Calculated properties

With DFT (r2SCAN), we obtain for Ta5Cr4Ni (space group P4/mmm) a density of states within about 0.2 eV of the Fermi level of 0.940 states/eV per atom.
With DFT (r2SCAN), we obtain for HfTi2PbO6 (space group Fm-3m) (at a pressure of 8 GPa) a calculated band gap of 0.00 eV.
Calculations on Ga3AgAsPSe2 (space group P1) with OFR2 (remark: doubtful: it includes the strain energy of another functional's geometry) yield an energy relative to the Pmm2 order of -0.954 meV/atom.
With HSE06+D3, we obtain for C11H13ClN2O (space group P-1) (+1.5% [100] uniaxial strain, lateral dimensions fixed) a mean distance to the nearest neighbour of 1.155 Å, a shortest distance from O to its first shell of neighbours of 1.004 Å and a longest distance from O to its first shell of neighbours of 1.004 Å.
With rVV10, we obtain for C20H16Cl4Cu4P4 (space group P-1) (remark: doubtful) a hole mass (harmonic mean over directions) of 6.734 m_e.
With DFT (PBEsol), we obtain for ZnHg2PbTe4 (space group R3m) a volume of 35.3 Å³/atom.
Calculations on Al3InBP5 (space group R3m) with DFT (r2SCAN) yield a formation energy of -0.40 eV/atom.
With r²SCANh, we obtain for Y2S2Te (space group P-3m1) a calculated smallest direct gap of 2.964 eV.
With WC, we obtain for CsCl-type InRh (space group Pm-3m) (under biaxial strain of -1.5% in the (001) plane) (remark: doubtful) an energy relative to the unstrained cell of -3.805 meV/atom.
Calculations on Hg2Cu4SiGeS4Se4 (space group P1) (under biaxial strain of -2.4% in the (010) plane) with hybrid DFT (HSE06) yield a longest distance from Hg to its first shell of neighbours of 2.662 Å and a strain normal to the (010) plane of 1.839 %.
Calculations on VAg2LiS3Se (space group Cm) with DFT (PBEsol) yield a volume of 25.8 Å³/atom.
With DFT (r2SCAN), we obtain for cubic double perovskite BiLuBa2O6 a formation energy of -2.71 eV/atom.
With MACE-MPA-0 (machine-learned potential), we obtain for FeMn5Co6 (space group C2/m) a lowest optical phonon at the zone centre (negative if imaginary) of 93.08 cm⁻¹.
Calculations on Ag6PNbS8 (space group P-4m2) with DFT (PBEsol) yield a formation energy of -0.28 eV/atom.
With LAK, we obtain for Ruddlesden-Popper ZrBa2O4 (space group I4/mmm) a formation energy of -3.44 eV/atom.
Calculations on GaInSrO4 (space group Imma) with DFT (PBEsol) yield a volume of 13.8 Å³/atom.
Calculations on Rh3MnO8 (space group R-3m) with GAM (remark: doubtful) yield a density of states within about 0.4 eV of the Fermi level of 0.654 states/eV per atom, a spin polarisation near the Fermi level of 36.65 % and a largest spin moment on one atom of 3.147 μB.
With PET-MAD-S 1.6 (machine-learned potential), we obtain for Cd2CaP2 (space group P-3m1) (under biaxial strain of -2% in the (0001) plane) a volume of 21.8 Å³/atom. Experimentally, unstrained Cd2CaP2 (P-3m1) has a volume of 22.28 Å³/atom (diffraction).
With rVV10, we obtain for C28H24N2O4S4 (space group P-1) (at a pressure of 0.5 GPa) (remark: doubtful: the cell isn't fully relaxed; without LO-TO splitting) a highest zone-center phonon frequency of 3155 cm-1.
With hybrid DFT (HSE06), we obtain for BiF3 (space group P63/mmc) (at a pressure of 5 GPa) a calculated smallest direct gap of 6.944 eV and a median energy of the optical transitions of 9.751 eV.
Calculations on SnCr (space group P213) with DFT (r2SCAN) (remark: not the ground state) yield a net magnetic moment of 1.74 μB/atom.
Calculations on Ti3SnPb2O9 (space group P4/mmm) with r²SCAN+rVV10 yield a hole mass (harmonic mean over directions) of 0.468 m_e.
Calculations on Mo2PtSe4Te2 (space group P-6m2) with SCAN+rVV10 yield a volume of 22.7 Å³/atom.
With DFT (r2SCAN), we obtain for AlIn4P3Sb2 (space group I-4m2) a mean electron effective mass of 0.06 m_e.